Simulation summary

Calculations on cubic strontium fluoride (+3% shear strain between [001] and [110]) with HSE06 yield a calculated band gap of 8.99 eV.
With r²SCAN+rVV10, we obtain for WTiS2Te2 (P3m1) (remark: without LO-TO splitting) a highest zone-center phonon of 396 cm-1.
Calculations on Au2CuLa4Ge (Pmm2) with PBEsol yield a formation energy of -0.62 eV/atom.
Calculations on LiBiS2 (R-3m) (-0.75% biaxial strain in the (0001) plane) with evGW@r²SCAN yield a calculated band gap of 2.27 eV.
With SevenNet-0 (machine-learned potential), we obtain for FeMnV2 (Fm-3m) a lowest optical phonon at the zone centre (negative if imaginary) of 127.6 cm⁻¹.
With LDA, we obtain for SrBa2B2O6 (R-3m) a calculated smallest direct gap of 3.581 eV.
With GLLB-SC, we obtain for ordered Si0.5Ge0.5 (R-3m) (+1.5% biaxial strain in the (0001) plane, other dimensions held) a calculated smallest direct gap of 0.649 eV.
With PBEsol, we obtain for ordered WGe0.5Si1.5 (P4mm) a bulk modulus of 221 GPa.
Calculations on SnS (tin(II) sulfide) (Cmc21) (-4.5% biaxial strain in the (001) plane, other dimensions held) with rev-vdW-DF2 yield an energy relative to the unstrained cell of 30.70 meV/atom and a mean in-plane stress, positive in tension of -4.936 GPa.
With MACE-MPA-0 (machine-learned potential), we obtain for CaTiSb2 (R3m) a volume of 26.7 Å³/atom.
Calculations on MgRb2I2Cl2 (I4/mmm) with r2SCAN yield an electron effective mass of 0.38 m_e.
Calculations on ZnNiBaF6 (P312) with RS-DDH yield a largest spin moment on one atom of 1.811 μB.
With PET-OMAD-S (machine-learned potential), we obtain for SnTiScN (P-3m1) a lowest optical phonon at the zone centre (negative if imaginary) of 62.69 cm⁻¹.
With HSE06, we obtain for CaCoPH (R-3m) a formation energy of -0.44 eV/atom.
Experimentally, unstrained ZnTe (P63mc) has a volume of 27.59 Å³/atom (diffraction). Calculations on hexagonal zinc telluride (P63mc) (+1% biaxial strain in the (11-20) plane) with PBEsol+D3(BJ) yield a volume of 28.1 Å³/atom.
Calculations on SnCa3Te4 (I-42m) with HSE06 yield a calculated band gap of 1.73 eV.
Calculations on As4O2S2TeSe (Cm) with HSE06+D3(BJ) (remark: without LO-TO splitting) yield a highest zone-center phonon of 677 cm-1.
Calculations on Mg2Ge (magnesium germanide) (P-62m) with PBEsol yield a resistivity from phonons at 300 K (in the basal plane) of 67.89 μΩ cm, a resistivity from phonons at 300 K (along c) of 22.23 μΩ cm, an electron-phonon coupling constant λ of 0.451 and an electrons' mean free path at 300 K of 6.967 nm.
Calculations on GaInF4 (C2/c) with HSE03+SOC yield a calculated smallest direct gap of 3.032 eV.
Calculations on ZnAg3La4 (P4/mmm) with HSE06 yield a bulk modulus of 50 GPa.
Calculations on delta-Al3Pd2 (+1% biaxial strain in the (11-20) plane) with PBEsol yield a lowest optical phonon at the zone centre (negative if imaginary) of 140.7 cm⁻¹.
As measured, NbScBa2O6 (Fm-3m) has a = 8.234 Å (X-ray powder diffraction). With r2SCAN, we obtain for double perovskite NbScBa2O6 (Fm-3m) a lattice constant a of 8.245 Å, a density of 6.027 g/cm³, a mean distance to the nearest neighbour of 2.195 Å, a shortest distance from Sc to its first shell of neighbours of 2.122 Å and a longest distance from Sc to its first shell of neighbours of 2.122 Å.
Calculations on AlPdRhZr (I-4m2) with PBEsol yield a bulk modulus of 180 GPa.
Calculations on SrAgIn (Imm2) with PBEsol yield an elastic Debye temperature of 197.5 K.
With PBEsol, we obtain for BaSrNBr (R-3m) (remark: without LO-TO splitting) a highest zone-center phonon of 419 cm-1.
With PET-OMat-S (machine-learned potential), we obtain for In3GaAs3Sb (Pm) (-0.75% uniaxial strain along [001]) (remark: without LO-TO splitting) a highest zone-center phonon of 211 cm-1.
With optPBE-vdW, we obtain for MoHfTiSi6 (P2) a density of states within about 0.2 eV of the Fermi level of 0.276 states/eV per atom.
With HSE06, we obtain for CuRu2 (I4/mmm) (on the lattice of Ru2Pt) a density of states within about 0.2 eV of the Fermi level of 0.622 states/eV per atom and a mean Fermi velocity of 6.046 10⁵ m/s.
Calculations on Fe5Hf (F-43m) (at 5 GPa) with OFR2 yield a volume of 12.4 Å³/atom.
With r2SCAN, we obtain for ordered Mg0.5Zn0.5O (P-6m2) (+3% biaxial strain in the (10-10) plane) an energy relative to the unstrained cell of 10.04 meV/atom and a mean in-plane stress, positive in tension of 4.848 GPa.
Calculations on Sc3ZnAl2 (P4/mmm) (+1.5% biaxial strain in the (110) plane) with r2SCAN yield a lowest optical phonon at the zone centre (negative if imaginary) of 114.3 cm⁻¹.
With PET-OMat-S (machine-learned potential), we obtain for ScZn2LiSe4 (I-42m) (at 1.5 GPa) a volume of 24.2 Å³/atom.